Calculated properties

formula & space group & case & method & remark & result & experiment \\
\hline
ordered In₀.₂₅Al₀.₇₅P₀.₅As₀.₅ & I2₁2₁2₁ & - & GFN1-xTB (tight binding) & - & volume 22.5 Å³ per atom & - \\
ordered Mg₀.₅Zn₀.₅Se & Cm & +2.4% uniaxial strain parallel to [001] & DFT (LDA) & - & computed band gap 1.56 eV & - \\
NbWS4 & - & sheet & WC & - & density of states within about 0.2 eV of the Fermi level 0.450 states/eV per atom & - \\
TaSbO5 & Pmmm & - & DFT-PBEsol & - & volume 13.8 Å³ per atom & - \\
ordered In₀.₅Ga₀.₅As₀.₇₅P₀.₂₅ & P3m1 & biaxially strained by +2% in the (101̄0) plane & DFT-PBEsol & - & volume 25.4 Å³ per atom & - \\
Pb₆S₃SeTe₂ & C2/m & biaxially strained by +0.5% in the (100) plane & DFT-PBE & - & longest distance from Se to its first shell of neighbours 3.143 Å; strain normal to the (100) plane -0.357 % & - \\
CaRuO2Se & P4/mmm & at 15 GPa & DFT-PBE & - & lattice constant a 3.825 Å; lattice constant c 4.949 Å; density 5.781 g/cm³; mean distance to the nearest neighbour 2.183 Å & - \\
Bi₂FeAlO₆ & R3 & biaxially strained by +2% in the (0001) plane & DFT-PBEsol & not the ground state & largest spin moment on one atom 3.945 μB; mean in-plane stress, positive in tension 6.521 GPa & - \\
Hf₃Ge₂ & P4/mbm & biaxially strained by -1% in the (110) plane & DFT-r2SCAN & - & strain normal to the (110) plane 0.730 % & - \\
CdZn2O3 & Cmc21 & +2% biaxial strain in the (001) plane & MACE-MPA-0 (machine-learned potential) & - & volume 14.0 Å³ per atom & - \\
RbCaBr₂I & Pmma & -2.4% uniaxial strain parallel to [001] & DFT-PBE & doubtful & hole mass (harmonic mean over directions) 1.129 m_e & - \\
InGaNAs & P3m1 & biaxially strained by +1.6% in the (0001) plane & PET-MAD-S 1.6 (machine-learned potential) & - & energy relative to the unstrained cell 2.795 meV/atom; mean in-plane stress, positive in tension 1.487 GPa & - \\
ordered Sn₀.₅Ge₀.₅Bi₂Se₄ & - & sheet & DFT-r2SCAN & doubtful: the k-points may have missed a band edge, or a crossing of bands & electron affinity 5.87 eV & - \\
TiSi₃C₄ & P3m1 & - & SevenNet-0 (machine-learned potential) & - & shear modulus (Hill average) 86.32 GPa; Young's modulus (Hill average) 226.7 GPa; elastic constant C11 336.6 GPa; elastic constant C12 139.1 GPa; elastic constant C13 126.1 GPa; elastic constant C33 363.6 GPa & - \\
ordered CdSe₀.₅Te₀.₅ & P6̄m2 & - & LDA (VWN) & - & density of states within about 0.2 eV of the Fermi level 0.183 states/eV per atom; mean Fermi velocity 3.866 10⁵ m/s & - \\
PtAgSn₂ & P3̄m1 & - & PET-OMat-S (machine-learned potential) & - & bulk modulus 67 GPa & - \\
MnPdPtNi & Pmmm & - & PET-OMat-S (machine-learned potential) & without LO-TO splitting & highest zone-center phonon frequency 233 cm⁻¹ & - \\
kesterite Cu₂ZnSnS₄ & - & +3% biaxial strain parallel to (001), zero out-of-plane strain & AM05 & - & computed band gap 0.18 eV & - \\
HfBiCl & - & sheet, +1% biaxial strain in its plane & PW91 & - & density of states within about 0.2 eV of the Fermi level 0.597 states/eV per atom; energy relative to the unstrained cell 1.521 meV/atom; mean in-plane stress, positive in tension 0.984 N/m & - \\
LuAgS₂ & I4₁/amd & biaxially strained by -0.8% in the (100) plane & DFT-PBEsol & - & volume 19.9 Å³ per atom & - \\
CsCl-type LuIr & - & - & DFT-r2SCAN & - & bulk modulus 164 GPa & - \\
La₂ZnSiO₆ & P4/mmm & - & DFT-PBEsol & - & density 6.957 g/cm³; mean distance to the nearest neighbour 1.987 Å; lattice constant a 3.819 Å; lattice constant c 7.649 Å; mean distance from the Zn site to its 4 nearest neighbours 1.909 Å & - \\
cubic KCdF3 & Pm-3m & - & GW (G0W0@PBE) & - & computed smallest direct gap 7.582 eV & - \\
HfZrSnS6 & P3m1 & - & PBE+D3(BJ) & - & hole mass (harmonic mean over directions) 0.697 m_e & - \\
TiMo₆Al & Pm3̄ & -1.5% uniaxial strain parallel to [111] & EAM (force field) & - & energy relative to the unstrained cell 2.701 meV/atom; uniaxial stress, positive in tension -3.474 GPa & - \\
Mg₃Ag₄In & R3̄m & +1% biaxial strain parallel to (0001), zero out-of-plane strain & DFT-PBE & - & density of states within about 0.2 eV of the Fermi level 0.257 states/eV per atom & - \\
HfPtSi & F4̄3m & biaxially strained by -1% in the (110) plane & PET-MAD-S 1.6 (machine-learned potential) & - & volume 18.4 Å³ per atom & unstrained HfPtSi (Pnma): volume 15.91 Å³/atom (diffraction) \\
Na2PtH4 & I4/mmm & -1.5% biaxial strain in the (100) plane & PET-OMAD-S (machine-learned potential) & - & energy relative to the unstrained cell 0.937 meV/atom; mean in-plane stress, positive in tension -0.816 GPa & - \\
LiNiAl2 & Fm-3m & at 4 GPa & DFT-PBE & - & density of states within about 0.2 eV of the Fermi level 0.244 states/eV per atom; mean Fermi velocity 9.397 10⁵ m/s & - \\
NiIn₂ & I4/mmm & - & PBE+SOC & doubtful & mean Fermi velocity 7.048 10⁵ m/s & - \\
AlTaO₄ & C2/m & - & DFT-PBE & - & lattice constant a 12.27 Å; lattice constant b 3.812 Å; lattice constant c 6.514 Å; density 6.224 g/cm³; mean distance to the nearest neighbour 1.880 Å; β of the conventional cell 107.7 ° & a = 12.135, b = 3.776, c = 6.449 Å (database entry for the structure in Z. Anorg. Allg. Chem. 596, on the paper's own axes); AlTaO4 (alumotantite, Pbcn): density 7.47 g/cm³ \\
SiC & Pnnm & - & rSCAN & - & computed band gap 0.43 eV & SiC (2H, P63mc): band gap 3.35 eV (indirect) \\